DFT results

| Formula | Space group | System | Functional | Remark | Result | experiment |
|---|---|---|---|---|---|---|
| antiperovskite InSc₃N | - | - | PET-MAD-S 1.6 (machine-learned potential) | without LO-TO splitting | ω_max(Γ) 452 cm^-1 | - |
| orthorhombic SnGeO₂S₂ | Cmmm, #65 | in the unit cell of PbGeO₂S₂ | DFT-PBE | - | average nearest-neighbor distance 2.182 Å; average distance from the Sn site to its 4 nearest neighbors 2.271 Å | - |
| orthorhombic Mo₃WS₆Te₂ | Imm2, #44 | - | r²SCAN+rVV10 | - | average electron effective mass 0.51 m_e | - |
| tetragonal WGeSi | I4mm, #107 | +1.5% isotropic strain within the (001) plane | revPBE | - | volume 15 Å^3/atom | - |
| TaSb2PO10 | Amm2 | - | DFT-PBE | doubtful | harmonic mean of the directional hole effective masses 2.240 m_e | - |
| monoclinic MoWS₄ | Pm, #6 | biaxially strained by +1% in the (001) plane, cell otherwise fixed | PBE+D3(BJ) | without LO-TO splitting | ω_max(Γ) 446 cm^-1 | - |
| cubic CdO | Fm-3m, #225 | - | SevenNet-0 (machine-learned potential) | - | volume 14 Å^3/atom | volume = 12.95 Å³/atom (diffraction) |
| hexagonal MoTiSi | P-62m, #189 | - | DFT-PBE | - | electronic density of states near the Fermi level (within about 0.2 eV) 0.926 states/eV per atom | - |
| ScNbMnCo | P4mm | - | PET-OMat-S (machine-learned potential) | - | elastic constant C44 41.54 GPa; isotropic Poisson ratio (VRH) 0.317; vL (polycrystal) 5.645 km/s; vt (polycrystal) 2.921 km/s; Debye temperature from elastic constants 395.3 K | - |
| alpha-quartz GeO₂ | - | - | DFT-PBEsol | - | ΔHf -1.5 eV per atom | formation enthalpy = -550 kJ/mol (298 K, thermochemical tables) |
| trigonal Si₇C | P3m1, #156 | -0.8% uniaxial strain parallel to [11-20] | rev-vdW-DF2 | doubtful: it includes the strain energy of another functional's geometry | ΔE vs. the undeformed cell 0.480 meV per atom | - |
| LiAgS | F-43m | - | PBE+D3(BJ) | - | harmonic mean of the directional hole effective masses 0.300 m_e; Voigt–Reuss–Hill shear modulus 19.14 GPa; Young's modulus (Voigt–Reuss–Hill average) 51.99 GPa; elastic constant C11 87.27 GPa; elastic constant C12 47.75 GPa | - |
| spinel TiS₂ | - | - | GFN1-xTB (tight binding) | - | Voigt–Reuss–Hill shear modulus 18.58 GPa; Young's modulus (Voigt–Reuss–Hill average) 46.30 GPa; elastic constant C11 47.15 GPa; elastic constant C12 22.06 GPa; elastic constant C44 24.17 GPa | - |
| orthorhombic GeSi₂O₆ | C222, #21 | - | DFT-PBEsol | - | volume 15 Å^3/atom | - |
| hexagonal AlBNSb | P-6m2, #187 | - | DFT (LDA) | - | wavenumber of the lowest-lying optical phonon at the Brillouin zone centre (negative if imaginary) -216.3 cm^-1 | - |
| rhombohedral PtTe | R-3m, #166 | -2.4% isotropic strain within the (10-10) plane | optB88-vdW | - | volume 24 Å^3/atom | unstrained PtTe (R-3m): volume = 22.65 Å³/atom (diffraction) |